Computed values

DFT (r2SCAN) gives AlB2-type zirconium diboride a V/N of 10.3 Å3/atom. When ZrB2 (P6/mmm) is measured, the volume is 10.18 Å³/atom (diffraction).